DFT results

cesium lead triiodide (space group Cmcm) / DFT (LDA) / computed E_gap: 2.26 eV
MgZnS2 (space group Pna21), +1% biaxial strain in the (001) plane / DFT-HSE06 / computed E_gap: 3.92 eV
PdFe7 (space group R-3m) / HISS / computed E_gap: 0.00 eV
MoCs2OF5 (space group I4mm), -3.6% equibiaxial strain in (001), other strain components zero / mBJ / computed E_gap: 2.56 eV
stannite HgCu2GeS4, uniaxial strain ∥ [110]: -2.25% / DFT (LDA) (remark: doubtful: the gap is so narrow that the bands may be crossed or inverted) / computed E_gap: 0.12 eV [experimental value: unstrained HgCu2GeS4 (high-temperature orthorhombic, Pmn21): band gap = 1.6 eV]
RhTiSi (space group P63/mmc) / OFR2 / computed E_gap: 0.00 eV
Al2AuAgSe4 (space group I-4) / HISS / computed E_gap: 2.19 eV
Zn2CdBeSe4 (space group Cm) / DFT-PBEsol / computed E_gap: 1.31 eV
elpasolite-type AlNaCs2F6, (001) in-plane biaxial strain of -2% / DD-r2SCANH / computed E_gap: 12.49 eV
TaTi2WC4 (space group R3m) / DFT-HSE06 / computed E_gap: 0.00 eV
FeNi2CuN (space group P4/mmm) / DFT-HSE06 / computed E_gap: 0.00 eV
CsClF6 (space group R-3), +0.8% biaxial strain in the (0001) plane / DFT-r2SCAN / computed E_gap: 3.71 eV
ZnInMg2Sr (space group I4mm) / LDA (VWN) / computed E_gap: 0.00 eV
Ru6Nb2B (space group Fm-3m) / r2SCAN+SOC / computed E_gap: 0.00 eV
CdNa2Cs2P2 (space group R-3m) / DD-r2SCANH / computed E_gap: 1.96 eV
ilmenite-type lithium niobate (space group R-3) / AM05 / computed E_gap: 3.90 eV [experimental value: LiNbO3 (R3c): optical gap = 3.72 eV (single crystal, undoped)]
MoCaSrBaO6 (space group F-43m) / DFT-r2SCAN / computed E_gap: 2.47 eV
ZnFe2NiN (space group P4/mmm) / N12 / computed E_gap: 0.00 eV
NiScAs (space group F-43m), -1.5% equibiaxial strain in (001), other strain components zero / HLE17 / computed E_gap: 0.30 eV
defect stannite zinc gallium selenide / HISS+SOC / computed E_gap: 2.40 eV [experimental value: band gap = 2.32 eV (defective stannite, single crystal, 298 K, optical absorption)]
Al2NiMo (space group Fm-3m), (001) in-plane biaxial strain of +2% / DFT (LDA) / computed E_gap: 0.00 eV
IrMoZrHf (space group P4mm) / SCAN / computed E_gap: 0.00 eV
ZnRu3SiGe (space group I4/mmm) / DFT-HSE06 / computed E_gap: 0.00 eV
NiTi3Co4 (space group Im-3m) / vdW-DF-cx / computed E_gap: 0.00 eV
Lu2Tl2SSe3 (space group P3m1) / DFT-HSE06 / computed E_gap: 1.48 eV
Hg3BeSeTe3 (space group Pmm2) / DFT-r2SCAN / computed E_gap: 0.16 eV
Cd7S4Te3 (space group Imm2) / DFT-HSE06 / computed E_gap: 1.39 eV
GaCdIr2 (space group Cmmm) / MS-B86bl / computed E_gap: 0.00 eV
Mn8B3C (space group P422) / DFT (LDA) / computed E_gap: 0.00 eV
BiAcRb2S4 (space group P2/m), 6 GPa / DD-RSH-CAM / computed E_gap: 3.16 eV
chalcopyrite BeSiN2 (space group I-42d) / DFT-PBEsol / computed E_gap: 3.41 eV
Ta4W3Nb2 (space group P-3m1) / optB88-vdW / computed E_gap: 0.00 eV